ordered Cd<sub>0.5</sub>Zn<sub>0.5</sub>Se [P3m1], ε<sub>biax</sub> = -3.6% in the (0001) plane
functional: GW (G₀W₀@PBE)
calculated smallest direct gap: 1.418 eV
experimental value: unstrained Cd0.5Zn0.5Se (alloy, F-43m): band gap = 2.1 eV (experimental value quoted from Adachi's 2009 compilation)

TaCo<sub>5</sub>Zn<sub>4</sub> [P4/mmm], in the unit cell of TaPd<sub>5</sub>Zn<sub>4</sub>
functional: HSE06
density of states within about 0.2 eV of the Fermi level: 0.356 states/eV per atom
spin polarisation near the Fermi level: -8.64 %
largest spin moment on one atom: 1.963 μB

Ba3ZrTi2O9 [Amm2], +1% biaxial strain in the (001) plane, other dimensions held
functional: PBEsol
remark: doubtful
hole mass (harmonic mean over directions): 1.369 m_e

TiPdTe<sub>4</sub> [Cm]
functional: HSE06
density of states within about 0.2 eV of the Fermi level: 0.237 states/eV per atom

MgCa [Pm-3m]
functional: r2SCAN
bulk modulus: 26 GPa

Sc3S2 [R-3m], -4.5% biaxial strain in the (10-10) plane
functional: LDA
calculated band gap: 0.00 eV

TlNiGaF6 [P312]
functional: TPSS
remark: doubtful: it includes the strain energy of another functional's geometry
formation energy: -2.18 eV per atom

CoPd7 [I4/mmm]
functional: PET-OMat-S (machine-learned potential)
volume: 14.9 Å³ per atom